Calculated properties

PBE0 predicts that MgPbSn₂Te₄ (magnesium lead tin telluride) (P2/m, no. 10) has a theoretical bandgap of 0.89 eV.
HISS+SOC gives Li2TlSbO4 (I-42m) (on the lattice of Li2TlAsO4) a theoretical bandgap of 2.88 eV.
HSE12s+SOC gives intermetallic AgCu₅ (R32, no. 155) (cell parameters taken from RhCu₅) a theoretical bandgap of 0.00 eV.
HSE06 gives ordered Ta₅Mo₀.₅W₀.₅ (C2/m, no. 12) a theoretical bandgap of 0.00 eV.
r2SCAN predicts that Cd2Ga2O5 (R3m) (on the lattice of Zn2Ga2O5) has a theoretical bandgap of 0.86 eV.
TASK gives LuBaO₆I (P312, no. 149) a theoretical bandgap of 3.93 eV.
PBEsol predicts that MgCd2Zn4O7 (Cm) (-1% biaxial strain in the (001) plane) has a theoretical bandgap of 0.61 eV.
optB88-vdW predicts that Li2AgAsS4 (I-42m) (+4.5% biaxial strain in the (100) plane, other dimensions held) has a theoretical bandgap of 1.31 eV.
HSE06 predicts that AlGaZnS₂O₂ (C2, no. 5) (+1% (001) biaxial strain) has a theoretical bandgap of 2.50 eV.
r²SCAN+SOC gives ZnCd2Al2Te6 (P1) a theoretical bandgap of 1.68 eV.
WC gives Ba₂ZrSnO₆ (barium zirconium tin oxide) (Fm-3m, no. 225) a theoretical bandgap of 4.00 eV. In the lab, BaZr0.5Sn0.5O3 (alloy, Pm-3m) shows a band gap of 4.2 eV (UV-vis diffuse reflectance at room temperature).
AM05 predicts that LiTcF₆ (lithium technetium fluoride) (Fm-3m, no. 225) has a theoretical bandgap of 0.00 eV.
evGW@r²SCAN predicts that Ag2HgCl2Br2 (C2) (+1.12% shear strain between [001] and [010]) has a theoretical bandgap of 3.59 eV.
r²SCAN+SOC gives ordered Nb₀.₅Ta₀.₅Mo₂ (Cmmm, no. 65) a theoretical bandgap of 0.00 eV.
r²SCAN+D3(BJ)-ATM gives La₂Sr₂O₂S₃ (C2/m, no. 12) a theoretical bandgap of 2.70 eV.
HSE06 gives intermetallic TaPtAl (F-43m, no. 216) (uniaxial strain ∥ [110]: -2.4%) a theoretical bandgap of 0.85 eV.
MGGAC predicts that SnSSe (I4₁md, no. 109) (uniaxial strain ∥ [110]: +1%) has a theoretical bandgap of 1.52 eV. Measurements on SnSSe (alloy, P-3m1) find a band gap of 1.59 eV (nanostructure, diffuse reflectance).
HSE12s+SOC predicts that intermetallic CaY₂Pt₃ (P4/mmm, no. 123) has a theoretical bandgap of 0.00 eV.
DSH predicts that Ca₄PBiBr₂ (P2/m, no. 10) has a theoretical bandgap of 1.69 eV.
HSE06 gives Pd₃WSe₅ (palladium tungsten selenide) (R3, no. 146) a theoretical bandgap of 0.00 eV.
HSE06 predicts that Al₅P₃NSb (R3m, no. 160) has a theoretical bandgap of 0.00 eV.
r²SCAN0 gives Mg3CaO4 (Pmmm) a theoretical bandgap of 7.00 eV.
HSE06 gives intermetallic PtAg₂Cu (Cmmm, no. 65) (cell parameters taken from PtPd₂Cu) a theoretical bandgap of 0.00 eV.
GLLB-SC gives mercury telluride (HgTe) (P3₂21, no. 154) (+2% (11-20) biaxial strain, out-of-plane dimension fixed) a theoretical bandgap of 1.62 eV. Measurements on unstrained HgTe (F-43m) find a band gap of 0 eV (a semimetal, at an unstated temperature).
HSE06 gives tungsten (W) (P6/mmm, no. 191) a theoretical bandgap of 0.00 eV. In the lab, W (Im-3m) shows a band gap of 0 eV (a metal, no gap).
HSE06 predicts that intermetallic TiMnPt₂ (I4/mmm, no. 139) has a theoretical bandgap of 0.00 eV.
GW (G0W0 from HSE06) gives ordered ZnSn₀.₅Si₀.₅P₂ (I-4, no. 82) a theoretical bandgap of 2.20 eV.
HSE06 predicts that Mg2CdO3 (P-3m1) has a theoretical bandgap of 3.60 eV.
DD-r²SCANH gives ZrSSe (P2₁/m, no. 11) (+1.5% (100) biaxial strain, out-of-plane dimension fixed) (remark: doubtful: the step to a band edge, which was taken from another method's bands, may not hold here) a theoretical bandgap of 1.69 eV. When unstrained ZrSSe (alloy, P-3m1) is measured, the band gap is 1.32 eV (optical absorption).
DD-RSH-CAM gives Al₃BN₄ (P-43m, no. 215) (+1% (110) biaxial strain, out-of-plane dimension fixed) a theoretical bandgap of 5.45 eV.
HSE12 predicts that ordered Ta₁.₅Nb₀.₅W (P4/mmm, no. 123) has a theoretical bandgap of 0.00 eV.
SCAN predicts that intermetallic YCo₄Ga (F-43m, no. 216) (uniaxial strain ∥ [001]: -2%) has a theoretical bandgap of 0.00 eV.